HfZrN2 [P-6m2]
functional: PET-OMat-S (machine-learned potential)
average volume per atom: 12 Å³ per atom

cubic Rb3Bi [#225], -0.75% strain applied along the [111] axis
functional: LDA
average volume per atom: 41 Å³ per atom

zinc-blende InSb [F-43m]
functional: PBE
average volume per atom: 37 Å³ per atom
lab value: volume = 33.98 Å³/atom (diffraction)

tetragonal Ag2PdSn [#129]
functional: PET-OMat-S (machine-learned potential)
average volume per atom: 18 Å³ per atom

hexagonal Pd4SiGe [#187]
functional: PBEsol
average volume per atom: 14 Å³ per atom

rock salt gallium mononitride [#225]
functional: PBE
average volume per atom: 10 Å³ per atom
lab value: GaN (P63mc): volume = 11.52 Å³/atom (diffraction)

rhombohedral Fe6AuSn4 [#166]
functional: PET-OMat-S (machine-learned potential)
average volume per atom: 17 Å³ per atom

trigonal MgCdSSe [#156], (10-10) biaxial strain, ε = -2.4%
functional: vdW-DF-cx
average volume per atom: 26 Å³ per atom